Computed values

Task: estimate the PET-OMAD-S (machine-learned potential) result for In2HgPt3 in P4/mmm (+1.5% biaxial strain in the (001) plane).
Answer: volume 17.3 A^3/atom

Q: What does HSE06 give for Ru3V5 in P4/mmm?
A: The volume is 13.0 A^3/atom.

Task: estimate the PBEsol result for antiperovskite SnCa3O.
Answer: volume 21.8 A^3/atom
When it is measured, the volume is 22.59 Å³/atom (diffraction).

Q: What does EAM (force field) give for AgCoTa2 in Pmm2 (remark: doubtful: it relaxed to a cell whose proportions differ from the given one's by over 8%)?
A: The volume is 16.1 A^3/atom.